* rock-salt ScN in Fm-3m, +1.6% uniaxial strain along [110]: PW91 density of states N(E) averaged over approximately E_F ± 0.2 eV 0.019 states/eV per atom, elastic strain energy 3.189 meV atom⁻¹, uniaxial normal stress (compression negative) 5.760 GPa
* gold, +1.5% equibiaxial strain in (110): BLYP density of states N(E) averaged over approximately E_F ± 0.2 eV 0.293 states/eV per atom, mean magnitude of the group velocity on the Fermi surface 13.65 10⁵ m/s, direction-averaged Drude plasma frequency 8.572 eV, product of resistivity and electron mean free path, averaged over directions 9.194 10⁻¹⁶ Ω m², average in-plane stress (σ_xx + σ_yy)/2 (tensile > 0) 1.528 GPa [measured: unstrained Au (Fm-3m): plasma energy 8.6 eV (Drude model)]
* B1 zirconium(III) nitride, under uniaxial strain of +0.5% in the [110] direction: r2SCAN density of states N(E) averaged over approximately E_F ± 0.2 eV 0.325 states/eV per atom, mean magnitude of the group velocity on the Fermi surface 10.42 10⁵ m/s, direction-averaged Drude plasma frequency 8.878 eV, product of resistivity and electron mean free path, averaged over directions 6.710 10⁻¹⁶ Ω m², elastic strain energy 0.302 meV atom⁻¹, uniaxial normal stress (compression negative) 1.662 GPa [measured: ZrN (Fm-3m): plasma energy 7.66 eV (film, 295 K, Drude-Lorentz fit to published optical spectra)]
* Cu3Pt in Pmmm, No. 47: r2SCAN density of states N(E) averaged over approximately E_F ± 0.2 eV 0.332 states/eV per atom, mean magnitude of the group velocity on the Fermi surface 7.141 10⁵ m/s, direction-averaged Drude plasma frequency 6.508 eV, product of resistivity and electron mean free path, averaged over directions 9.585 10⁻¹⁶ Ω m²
* rock-salt indium(II) telluride, under 2 GPa pressure: PBEsol density of states N(E) averaged over approximately E_F ± 0.2 eV 0.435 states/eV per atom, mean magnitude of the group velocity on the Fermi surface 10.58 10⁵ m/s, direction-averaged Drude plasma frequency 7.133 eV, product of resistivity and electron mean free path, averaged over directions 11.33 10⁻¹⁶ Ω m²
* Hg2S in Pn-3m, No. 224: PBEsol (remark: doubtful) density of states N(E) averaged over approximately E_F ± 0.2 eV 0.705 states/eV per atom
* yttrium hexaboride in Pm-3m, No. 221, with the lattice vectors of LaB6: PBEsol density of states N(E) averaged over approximately E_F ± 0.2 eV 0.125 states/eV per atom
* fluorite-type titanium(II) hydride: r2SCAN density of states N(E) averaged over approximately E_F ± 0.2 eV 0.553 states/eV per atom, mean magnitude of the group velocity on the Fermi surface 1.975 10⁵ m/s, direction-averaged Drude plasma frequency 2.959 eV, product of resistivity and electron mean free path, averaged over directions 10.83 10⁻¹⁶ Ω m²